At the r²SCAN+D3(BJ) level, C2H5O3Re in P21/c, #14 shows a V/N of 11 A^3/atom. As measured, it has a volume of 11.16 Å³/atom (150 K, diffraction).
According to HSE06+D3(BJ), ordered Zr0.5Ti0.5Te2 in P2/m, #10 ((100) biaxial strain, ε∥ = +2.4%, ε⊥ = 0) (remark: doubtful: the average over energy may be far from the value at the Fermi level itself, and can even change the other way) has a density of states N(E) averaged over approximately EF ± 0.2 eV of 0.170 states/eV per atom.
According to DFT-PBEsol, RhPdAs in P-62m (-2% uniaxial strain along [0001]) has a density of states N(E) averaged over approximately EF ± 0.2 eV of 0.282 states/eV per atom, an energy relative to the unstrained structure of 2.006 meV/atom and an applied uniaxial stress (σ > 0 for tension) of -2.090 GPa.
At the DFT-PBEsol level, Ag3O2 in R-3m shows a V/N of 16 A^3/atom.
According to PET-OMat-S (machine-learned potential), CoVGe in P4/nmm, #129 has a V/N of 15 A^3/atom.
At the PET-OMat-S (machine-learned potential) level, Bi3InAg2 in Amm2, #38 (remark: doubtful: it relaxed to a cell whose proportions differ from the given one's by over 8%) shows a lowest Γ-point phonon frequency excluding acoustic modes (imaginary reported as negative) of -37.63 1/cm.
According to MACE-MPA-0 (machine-learned potential), MgPb3O in Pm-3m, #221 has a lowest Γ-point phonon frequency excluding acoustic modes (imaginary reported as negative) of -156.5 1/cm.
At the DFT (r2SCAN) level, Mn2KBr7 in Cmmm, #65 (remark: not the ground state; doubtful) shows a largest on-site spin moment of 3.907 μ_B.
At the TM level, PtRhMo4 in F-43m, #216 (in the unit cell of Cr4RhPt) shows a density of states N(E) averaged over approximately EF ± 0.2 eV of 0.642 states/eV per atom.
At the DFT (r2SCAN) level, Be2Si2P3As in Pm, #6 (P1 site ordering, fraction of unlike pairs = 50%) (remark: doubtful: the gap is so narrow that the bands may be inverted) shows a me* of 0.26 m_0.
According to DFT-PBEsol, Ni2Gd in Fd-3m has a crystal density of 10.28 g/cm³, an average nearest-neighbor distance of 2.647 Å, a cell parameter a of 7.081 Å and a mean Ni-site bond distance (CN = 6) of 2.503 Å. Measurements on it find a = 7.213 Å (polycrystal, powder X-ray diffraction).
According to hybrid DFT (HSE06), PdMn5 in P-62m, #189 has a V/N of 11 A^3/atom.